Benchmark for C8H10 (Pbca)

Volume
- calculated, PET-OMat-S+D3(BJ) (machine-learned potential): 9.425 Å³/atom
- calculated, DFT-LDA: 8.122 Å³/atom
- expt.: 9.77 Å³/atom (150 K, diffraction)